DFT results

According to DFT-PBEsol, tetragonal Bi2O2Te (bismuth oxytelluride) (I4/mmm, No. 139) (remark: doubtful: it relaxed to a cell whose proportions differ from the given one's by over 8%) has a V/N of 19.9 Å³ per atom.
According to DFT-HSE06, tetragonal LaLu2In3 (P4/mmm, No. 123) has a V/N of 27.0 Å³ per atom.
At the DFT-HSE06 level, orthorhombic Ti2Au2In3Ga (Fmmm, No. 69) shows a V/N of 18.4 Å³ per atom.
At the PET-OMat-S (machine-learned potential) level, orthorhombic InAs (indium(III) arsenide) (Cmc21, No. 36) shows a V/N of 29.7 Å³ per atom. Experiment gives InAs (F-43m) a volume of 27.79 Å³/atom (diffraction).
According to DFT-PBEsol, rhombohedral NaGeSb (R3m, No. 160) has a V/N of 27.5 Å³ per atom.
According to DFT-HSE06, tetragonal Sc3Co2Ga (P4/mmm, No. 123) (-1.2% strain applied along the [001] axis) has a V/N of 17.2 Å³ per atom.
According to DFT-r2SCAN, trigonal GaAl2P3 (P31m, No. 157) has a V/N of 20.5 Å³ per atom.
According to r²SCAN+SOC, tetragonal Ag9Li (P4/mmm, No. 123) has a V/N of 17.0 Å³ per atom.